compound	space group	system	functional	remark	result	measured
TiTaRu2	#123	-	DFT (PBE)	doubtful	N(E) within ~0.4 eV of EF 0.722 states/eV per atom	-
AlBN2	#115	-	DFT (PBE)	-	crystal density 3.336 g/cc; nearest-neighbor distance averaged over all atoms 1.702 Å; mean bond length at the B site for 4-fold coordination 1.653 Å; mean bond length at the Al site for 4-fold coordination 1.850 Å	-
WMoTe4	#8	sheet, 1-layer slab	r2SCAN+rVV10	-	computed direct band gap 1.168 eV	-
Ge11Si	P1	neutral Ge vacancy (site 3 of 11), 24-atom cell, Si-rich	r2SCAN meta-GGA	doubtful: it includes the strain energy of another functional's geometry	E_form 3.20 eV	-
CdInGaSe4	I-4	Zn substituting for Ga, 1 in 5	r2SCAN meta-GGA	doubtful: it includes the strain energy of another functional's geometry	ΔE_sub 1.20 eV	-
rutile germanium dioxide	#136	(100) surface, 13.3 Å thick layer	HSE06@PBE	-	computed direct band gap 3.751 eV	bulk GeO2 (rutile, P42/mnm): band gap = 4.68 eV
TaNbRu2	#123	W_Ta, 12.5% W doping, -0.8% biaxial strain in the (001) plane	vdW-DF-C09	-	N(E) within ~0.4 eV of EF 0.854 states/eV per atom	-
CdCl2	P-4m2	sheet, 4 layers	DFT-LDA	-	CBM depth below vacuum 5.18 eV	-
orthorhombic-I HfO2	Pbca	-	DFT (PBE)	doubtful: it includes the strain energy of another functional's geometry	E_f -3.55 eV per atom	HfO2 (phase not stated): formation enthalpy = -1113.5 kJ/mol (298 K)
zeta-Nb4C3	-	(11-20) surface, 4.7 Å thick layer	r2SCAN meta-GGA	-	surface energy 3.18 J m⁻²	-
AlSb	F-43m	(110) surface, 13.1 Å film	PBEsol+D3	-	ionisation energy 4.85 eV	ionisation energy = 5.22 eV ((110) face)
antifluorite diberyllium boride	-	(111) surface, 10.6 Å thick layer	RPBE	doubtful: it includes the strain energy of another functional's geometry	surface energy 2.16 J m⁻²	-
Cu3Zr2Zn	#164	-	AM05	doubtful: it includes the strain energy of another functional's geometry	mixing enthalpy with respect to Pm-3m CuZr and Pm-3m CuZn -54.31 meV atom⁻¹	-
rock-salt NbC	Fm-3m	-	DFT-LDA	-	lattice constant a 4.430 Å; crystal density 8.018 g/cc; nearest-neighbor distance averaged over all atoms 2.215 Å; minimum nearest-neighbour distance 2.215 Å	a = 4.47 Å (face centered cubic), density = 7.8 g/cm³ (298 K)
alumina	#148	neutral Va_Al (site 3 of 3), 40-atom host supercell	r2SCAN+rVV10	-	cell spin magnetic moment 3 μB; maximum site-projected spin moment 0.510 μB	-
CuSnO2	#99	sheet, 3 ML	PBE+D3(BJ)	doubtful	N(E) within ~0.2 eV of EF 0.364 states/eV per atom	-
Cs2Se3	Cmc21	(100) surface, 16.2 Å film	DFT (PBE)	-	nearest-neighbor distance averaged over all atoms 2.883 Å; extent of the slab's atomic coordinates along the surface normal 15.66 Å; minimum nearest-neighbour distance 2.373 Å	-
rhombohedral lithium niobate	#161	neutral Li_i, 40-atom supercell, elemental reference states	DFT (PBEsol)	doubtful: it includes the strain energy of another functional's geometry	E_form -0.74 eV	-
HfNb3Ti2C6	#12	(100) surface, 19.9 Å thick layer	DFT-LDA	-	N(E) within ~0.2 eV of EF 0.265 states/eV per atom	-
BaEuTi2O6	I-42m	-	DFT-LDA	-	crystal density 6.809 g/cc; nearest-neighbor distance averaged over all atoms 2.083 Å; lattice constant a 5.479 Å; cell length c 7.815 Å; mean bond length at the Eu site for 8-fold coordination 2.643 Å; mean bond length at the Ba site for 8-fold coordination 2.706 Å	-
Ca2Cd2SbAsI2	#42	-	PET-OMat-S+D3(BJ) (machine-learned potential)	-	E_f -0.70 eV per atom	-
wurtzite SiGe	-	(11-20) surface, hydrogen-terminated film, 5.9 Å thick	HSE06@PBE	-	computed band gap 2.83 eV	Si0.5Ge0.5 (alloy, amorphous): optical gap = 1.43 eV (film, hydrogenated a-Si,Ge:H, about 50 at.% Ge, magnetron sputtered, Tauc plot)
zinc-blende CdTe	F-43m	(110) surface, 7.0 Å film	DFT (PBE)	-	CBM depth below vacuum 3.83 eV	CdTe (cubic, F-43m): electron affinity = 4.28 eV
AlCu	#166	(10-10) surface, 4.8 Å thick layer	DFT (PBEsol)	-	N(E) within ~0.2 eV of EF 0.471 states/eV per atom	-